Calculated properties

AM05+SOC gives AuMnPt6 in Fm-3m, #225 (remark: not the ground state) a largest spin moment on one atom of 3.830 μB and a largest orbital moment on one atom, in size of 0.021 μB.

r2SCAN+rVV10 predicts that BaFeAsO6 in P312 (on the lattice of BaRuAsO6) has a largest spin moment on one atom of 2.521 μB.

TASK predicts that Hg2MnS2Se2Zn in Cm, #8 (remark: not the ground state) has a largest spin moment on one atom of 4.542 μB.

optB86b-vdW gives Cr2O6SbSc in R3, #146 (remark: not the ground state) a largest spin moment on one atom of 2.772 μB.

OFR2 predicts that B2BaErO6 in R-3, #148 has a largest spin moment on one atom of 3.068 μB.

HISS predicts that Sr2K2NiO2S2 in I4/mmm (on the lattice of Sr2K2NiO2Se2) has a largest spin moment on one atom of 1.784 μB.

PBEsol+SOC predicts that CoIn2Sc3 in P4/mmm, #123 (-2.4% isotropic strain within the (110) plane) has a largest spin moment on one atom of 0.796 μB and a largest orbital moment on one atom, in size of 0.037 μB.

Measurements on CaO4V2 (antiferromagnetic low-temperature phase, P21/c) find an ordered moment of 1.06 μB (for V, neutron powder diffraction). r2SCAN+rVV10 predicts that CaO4V2 in Fd-3m, #227 has a largest spin moment on one atom of 1.660 μB.

PBEsol+U predicts that MnTiF6 (manganese fluorotitanate) in Fm-3m, #225 (+2% [111] uniaxial strain) has a largest spin moment on one atom of 4.255 μB, an energy relative to the unstrained cell of 0.417 meV/atom and a uniaxial stress, positive in tension of 0.500 GPa.

Experiment gives unstrained CuV2O6 (triclinic, P-1) an ordered moment of 0.72 μB (for Cu, 0 K, powder neutron diffraction with NMR extrapolation). r2SCAN+rVV10 predicts that CuV2O6 (copper(II) metavanadate) in P-1, #2 (-0.5% [001] uniaxial strain) has a largest spin moment on one atom of 0.676 μB.

DFT (PBEsol) predicts that Mn3HgTe4 in R3m (remark: not the ground state) has a largest spin moment on one atom of 4.428 μB.

hybrid DFT (HSE06) predicts that AuCe2Si2Zn in P-6m2, #187 has a largest spin moment on one atom of 1.127 μB.

rev-vdW-DF2 predicts that CdF6In2Mn in Fm-3m, #225 (keeping the In2MnZnF6 lattice) has a largest spin moment on one atom of 4.449 μB.

EV93 predicts that F2Mn2OSr2Te2 in I4/mmm, #139 (-0.5% [110] uniaxial strain) has a largest spin moment on one atom of 4.229 μB.

DFT (r2SCAN) predicts that Hg3Mn5S8 in P3m1, #156 (remark: not the ground state) has a largest spin moment on one atom of 4.480 μB.

PBEsol+U predicts that Br2CuH4O2 in C2/m, #12 (remark: not the ground state) has a largest spin moment on one atom of 0.696 μB.

WC gives Mn2CoAl in F-43m a largest spin moment on one atom of 3.335 μB.

Experimentally, unstrained Mn3V2O8 (Cmce) has an ordered moment of 3.9 μB (for Mn, 3.04 K, neutron powder diffraction). DFT (r2SCAN) gives Mn3V2O8 in P-1 (on the lattice of Zn3V2O8) a largest spin moment on one atom of 4.144 μB.

DFT-LDA gives C5CrSi3Ti in P3m1, #156 (-1% isotropic strain within the (0001) plane) a largest spin moment on one atom of 1.759 μB, an energy relative to the unstrained cell of 3.171 meV/atom and a mean in-plane stress, positive in tension of -4.677 GPa.

In experiments on unstrained MnNiO3 (R-3), the ordered moment is 2.2 μB (for Mn, neutron diffraction). optB88-vdW+U predicts that ilmenite-type MnNiO3 in R-3 (-3% biaxial strain in the (0001) plane, other dimensions held) has a largest spin moment on one atom of 2.841 μB.

AM05+U predicts that Ag2FeSnS4 in Fmm2 has a largest spin moment on one atom of 3.478 μB.

hybrid DFT (HSE06) predicts that H6Na3V in R-3, #148 has a largest spin moment on one atom of 1.398 μB.

hybrid DFT (HSE06) predicts that Cl6Fr2Mn in Fm-3m, #225 has a largest spin moment on one atom of 3.246 μB.

DFT (r2SCAN) gives CaLa2VO6 in R-3 a largest spin moment on one atom of 0.827 μB.